Simulation summary

r2SCAN gives an In-on-Sn substitution (In_Sn) (site 1 of 3) in Sn3Si5 [R3m] (on 1 of 12 sublattice sites) a density of states within about 0.4 eV of the Fermi level of 0.101 states/eV per atom.
r2SCAN gives the (010) surface of Si4C3Ge [Cm] (4.8 Å film) (remark: doubtful: it includes the strain energy of another functional's geometry) a surface energy of 1.49 J/m2.
PBE gives TaNbN2 [P3m1] a density of states within about 0.4 eV of the Fermi level of 0.188 states/eV per atom.
PBE gives a B-on-C substitution (B_C) (site 1 of 6) in SnSi5C6 [P3m1] (on 1 of 18 sublattice sites) a lattice constant a of 3.189 Å, a lattice constant c of 15.78 Å, a mean distance from the doped site to its 4 nearest neighbours of 1.971 Å and a change in volume per atom of 1.056 %.
rev-vdW-DF2 gives neutral Sb on the Te site (Sb_Te) (next to 3 Sb and 3 Sn) in SnBiSbTe4 [R3m] (supercell size: 28 atoms, reference: pure elements) a defect formation energy of 0.80 eV.
PBE+D3(BJ) gives the (100) Ga2AlP3 surface [I-4m2] (film 3.9 angstroms in thickness) an electron affinity of 3.73 eV.
PBE predicts that Mo at a substitutional site (Mo_Nb) in bcc columbium (on 1 of 32 sublattice sites) has a substitution energy of -0.22 eV.
optB88-vdW predicts that WMoTe4 [P21/m] has a density of states within about 0.4 eV of the Fermi level of 0.331 states/eV per atom.
LDA gives As substituting for Sb (next to 3 Ga and 1 In) in CuPt-ordered InGaSb2 [R3m] (1 in 14) a lattice constant a of 4.403 Å, a lattice constant c of 21.66 Å, a mean distance from the doped site to its 4 nearest neighbours of 2.554 Å and a change in volume per atom of -1.459 %.
When bulk SiC (phase not stated) is measured, the band gap is 3.23 eV (one of several polytypes). r2SCAN+rVV10 predicts that the (10-10) carborundum surface [P63/mmc] (film 5.0 angstroms in thickness) has a calculated band gap of 0.25 eV.
PBEsol gives the (11-20) Sn2Si3C4Ge surface [R3m] (film 5.1 angstroms in thickness) a mean distance to the nearest neighbour of 1.966 Å, a distance between the film's outermost nuclei of 4.785 Å and a shortest distance between two atoms of 1.599 Å.
revPBE+D3(BJ) predicts that a sheet of MgPb3I8 [P2/m] (1 layer) has an electron affinity of 3.12 eV.
Experimentally, TiO2 (phase not stated) has an ionisation energy of 7.3 eV. PBE predicts that the (010) titanium(IV) oxide-II surface [Pbcn] (film 11.0 angstroms in thickness) has an ionization energy of 7.06 eV.
As measured, bulk MgTe (β, wurtzite, P63mc) has a band gap of 3.49 eV (direct). HSE06@PBE predicts that the (10-10) wurtzite magnesium telluride surface (film 11.9 angstroms in thickness) has a calculated band gap of 3.27 eV.
MACE-MPA-0 (machine-learned potential) predicts that a neutral Cu vacancy (V_Cu) (site 6 of 6) in Cu6SeS5 [P3m1] (supercell size: 36 atoms, reference: pure elements) has a defect formation energy of 0.88 eV.
PW91 gives the (100) surface of HfTiN [Pmn21] (7.9 Å film) a density of states within about 0.2 eV of the Fermi level of 0.817 states/eV per atom.
LDA gives a neutral Si vacancy (V_Si) (site 3 of 7) in SnSi7 [P3m1] (32 atoms per supercell) a density of states within about 0.4 eV of the Fermi level of 0.187 states/eV per atom.
PBEsol gives the (100) surface of PdSeS [Pca21] (8.5 Å film) an electron affinity of 5.07 eV.
r2SCAN+rVV10 gives a (100) film of Ga5As2Sb3 (about 8 Å thick ({110} on the underlying cubic axes), with P for the outermost As) an electron affinity of 3.98 eV.
PBE predicts that a Si-on-Ga substitution (Si_Ga) (site 2 of 3) in InGa3Al2P6 [P3m1] (x_Si = 16.7%) (remark: doubtful) has a net spin moment of the cell of 0.127 μB and a largest spin moment on one atom of 0.019 μB.
LDA predicts that a Zr-on-Nb substitution (Zr_Nb) (site 4 of 6) in Nb6AsP5 [Cm] (on 1 of 18 sublattice sites) (remark: doubtful: it includes the strain energy of another functional's geometry) has a substitution energy of -0.37 eV.
PET-OMAD-S (machine-learned potential) gives InGa2AlSb4 [Cm] an elastic Debye temperature of 231.0 K.
MACE-MPA-0 (machine-learned potential) predicts that MnPdTe2 [P-3m1] has a bulk modulus of 47 GPa.
r2SCAN predicts that GaAl5N6 [P3m1] has a calculated widest gap near the Fermi level of 4.068 eV and a calculated gap between filled and empty levels of 4.068 eV.
rev-vdW-DF2 gives Tl4Se3S [Fmm2] a volume of 28.7 Å³/atom.
PBEsol predicts that M'-lutetium orthotantalate [P2/c] has a mean distance from Lu to its 8 nearest neighbours of 2.299 Å.
r2SCAN predicts that the (11-20) TaNbC2 surface [P-6m2] (film 7.4 angstroms in thickness) has a surface energy of 2.48 J/m2.
PBE+SOC predicts that the (001) B1 lanthanum monotelluride surface (film 13.0 angstroms in thickness) has a density of states within about 0.2 eV of the Fermi level of 0.771 states/eV per atom.
LDA gives the (11-20) surface of rhombohedral Al4C3 [R-3m] (6.7 Å film) an ionization energy of 4.87 eV.
Experimentally, CsVBr3 (P63/mmc) has an ordered moment of 1.87 μB (for V, neutron diffraction). SCAN predicts that CsVBr3 [P63/mmc] (remark: not the ground state) has a largest spin moment on one atom of 2.636 μB.
PBE gives the (100) YSc2In2N5 surface [C2/m] (film 18.7 angstroms in thickness) (remark: doubtful: it includes the strain energy of another functional's geometry) a surface energy of 2.07 J/m2.
SevenNet-0 (machine-learned potential) gives the (111) cubic palladium diselenide surface (film 7.3 angstroms in thickness) a surface energy of 0.23 J/m2.